SbO2 (C2) | a learned potential, on a structure that the potential relaxed and DFT didn't | volume by a learned potential, on a structure that it relaxed and DFT didn't: 14.99 Å³ per atom | formation energy by a learned potential, on a structure that it relaxed and DFT didn't: -1.404 eV per atom | energy above rivals by a learned potential, on a structure that it relaxed and DFT didn't: 196 meV per atom; vs experimental value: Sb2O4 (orthorhombic, Pna21): formation enthalpy -214 kcal/mol (298 K); SbO2 (Pna21): volume 12.83 Å³/atom (diffraction)
Be2BNO6 (P1) | a learned potential, on a structure that the potential relaxed and DFT didn't | volume by a learned potential, on a structure that it relaxed and DFT didn't: 10.56 Å³ per atom | formation energy by a learned potential, on a structure that it relaxed and DFT didn't: -2.031 eV per atom | energy above rivals by a learned potential, on a structure that it relaxed and DFT didn't: -33 meV per atom
BiSe₂ (C2/m) | a learned potential, on a structure that the potential relaxed and DFT didn't | volume by a learned potential, on a structure that it relaxed and DFT didn't: 27.28 Å³ per atom | formation energy by a learned potential, on a structure that it relaxed and DFT didn't: -0.259 eV per atom | energy above rivals by a learned potential, on a structure that it relaxed and DFT didn't: 7 meV per atom
FeSc₄Si (P4/nmm) | a learned potential, on a structure that the potential relaxed and DFT didn't | volume by a learned potential, on a structure that it relaxed and DFT didn't: 20.21 Å³ per atom | formation energy by a learned potential, on a structure that it relaxed and DFT didn't: -0.244 eV per atom | energy above rivals by a learned potential, on a structure that it relaxed and DFT didn't: 157 meV per atom
In₅Rb₄ (F4̄3m) | a learned potential, on a structure that the potential relaxed and DFT didn't | volume by a learned potential, on a structure that it relaxed and DFT didn't: 37.23 Å³ per atom | formation energy by a learned potential, on a structure that it relaxed and DFT didn't: 0.027 eV per atom | energy above rivals by a learned potential, on a structure that it relaxed and DFT didn't: 184 meV per atom
SnS₃ (I2₁2₁2₁) | a learned potential, on a structure that the potential relaxed and DFT didn't | volume by a learned potential, on a structure that it relaxed and DFT didn't: 25.55 Å³ per atom | formation energy by a learned potential, on a structure that it relaxed and DFT didn't: -0.267 eV per atom | energy above rivals by a learned potential, on a structure that it relaxed and DFT didn't: 124 meV per atom
LiInSnGe (Imma) | a learned potential, on a structure that the potential relaxed and DFT didn't | volume by a learned potential, on a structure that it relaxed and DFT didn't: 24.22 Å³ per atom | formation energy by a learned potential, on a structure that it relaxed and DFT didn't: -0.106 eV per atom | energy above rivals by a learned potential, on a structure that it relaxed and DFT didn't: 108 meV per atom
Hf₇O₆H₅ (P4̄m2) | a learned potential, on a structure that the potential relaxed and DFT didn't | volume by a learned potential, on a structure that it relaxed and DFT didn't: 11.21 Å³ per atom | formation energy by a learned potential, on a structure that it relaxed and DFT didn't: -2.095 eV per atom | energy above rivals by a learned potential, on a structure that it relaxed and DFT didn't: 94 meV per atom